Calculated properties

Task: estimate the r2SCAN meta-GGA result for rhombohedral K4Zn5Mo6O25 [R3].
Answer: volume 17.6 Å³/atom

Task: estimate the r2SCAN+rVV10 result for orthorhombic ZnIn2SnN4 [Pmn21].
Answer: volume 14.4 Å³/atom

Q: What does r2SCAN meta-GGA give for tetragonal PdSbO4 [I41md]?
A: The volume is 11.6 Å³/atom.

Task: estimate the r2SCAN meta-GGA result for cubic Sm3Au3Sb4 [I-43d].
Answer: volume 25.0 Å³/atom

Q: What does r2SCAN meta-GGA give for orthorhombic Nd2Ir2O7 [Imm2]?
A: The volume is 12.7 Å³/atom.

Task: estimate the r2SCAN+U result for rhombohedral SrLaAlTiO6 [R3].
Answer: volume 11.4 Å³/atom

Q: What does r2SCAN meta-GGA give for triclinic AlHf6Ge16AsO48 [P1] (spin-paired calculation)?
A: The volume is 13.4 Å³/atom.

Q: What does r2SCAN meta-GGA give for cubic TaFeSn [F-43m]?
A: The volume is 18.1 Å³/atom.

Q: What does r2SCAN+rVV10 give for ZrS [P4/nmm]?
A: The volume is 17.8 Å³/atom.
Experimentally, it has a volume of 19.88 Å³/atom (diffraction).

Q: What does HSE06 hybrid DFT give for Ga8Ti8O27S [P1]?
A: The volume is 12.2 Å³/atom.

Q: What does r2SCAN meta-GGA give for Ti6InGa [Pmma]?
A: The volume is 17.2 Å³/atom.

Q: What does r2SCAN meta-GGA give for triclinic CaMg7Si8As16 [P1]?
A: The volume is 23.8 Å³/atom.

Q: What does PBE0 give for triclinic LiBa7Ca8(O2)16 [P1]?
A: The volume is 14.7 Å³/atom.

Q: What does r2SCAN meta-GGA give for NaHf6TaC6Bi2 [P-3m1]?
A: The volume is 15.3 Å³/atom.

Q: What does r2SCAN+rVV10 give for CaTe [P63/mmc]?
A: The volume is 32.3 Å³/atom.
Experiment gives CaTe (Fm-3m) a volume of 31.93 Å³/atom (diffraction).

Task: estimate the r2SCAN+rVV10 result for orthorhombic K2ZnH2Te [Pmmn].
Answer: volume 24.9 Å³/atom

Task: estimate the GGA-PBEsol result for orthorhombic Ti2RuAl [Pmma].
Answer: volume 14.8 Å³/atom

Q: What does r2SCAN meta-GGA give for Sc6GaN6 [P4/nmm]?
A: The volume is 12.3 Å³/atom.

Q: What does r2SCAN meta-GGA give for SrMgB2O5 [P21/c]?
A: The volume is 10.8 Å³/atom.

Task: estimate the r2SCAN meta-GGA result for monoclinic Sr3W2O9 [C2/c].
Answer: volume 12.9 Å³/atom

Q: What does HSE06+D3 give for monoclinic TlGaO2(OH)2 [P21/m]?
A: The volume is 9.6 Å³/atom.

Task: estimate the r2SCAN meta-GGA result for triclinic SrSn3O7 [P-1].
Answer: volume 13.2 Å³/atom

Q: What does r2SCAN meta-GGA give for tetragonal LiZn2BS4 [I-42m]?
A: The volume is 17.3 Å³/atom.

Task: estimate the r2SCAN meta-GGA result for K3Si2C12 [P-3m1].
Answer: volume 14.9 Å³/atom

Q: What does r2SCAN+U give for tetragonal MgAs2O4 [P42/mbc]?
A: The volume is 14.0 Å³/atom.

Q: What does r2SCAN meta-GGA give for LiBa2IO6 [Fm-3m]?
A: The volume is 13.8 Å³/atom.

Task: estimate the r2SCAN meta-GGA result for hexagonal SrSi4O9 [P-6c2].
Answer: volume 11.9 Å³/atom

Task: estimate the r2SCAN meta-GGA result for Nd2O2S [P-3m1].
Answer: volume 18.7 Å³/atom
Experimentally, Nd2O2S (P-3m1) has a volume of 18.31 Å³/atom (diffraction).

Q: What does r2SCAN meta-GGA give for orthorhombic ReCoOs2 [Cmcm]?
A: The volume is 13.2 Å³/atom.

Task: estimate the r2SCAN meta-GGA result for BaLaZr3Os2SnS [P4/nmm].
Answer: volume 25.2 Å³/atom

Task: estimate the r2SCAN meta-GGA result for rhombohedral TlBaBiWO6 [R3].
Answer: volume 15.7 Å³/atom

Task: estimate the r2SCAN meta-GGA result for hexagonal NbC [P-6m2] (spin-paired calculation).
Answer: volume 11.6 Å³/atom
Measurements on NbC (Fm-3m) find a volume of 11.16 Å³/atom (diffraction).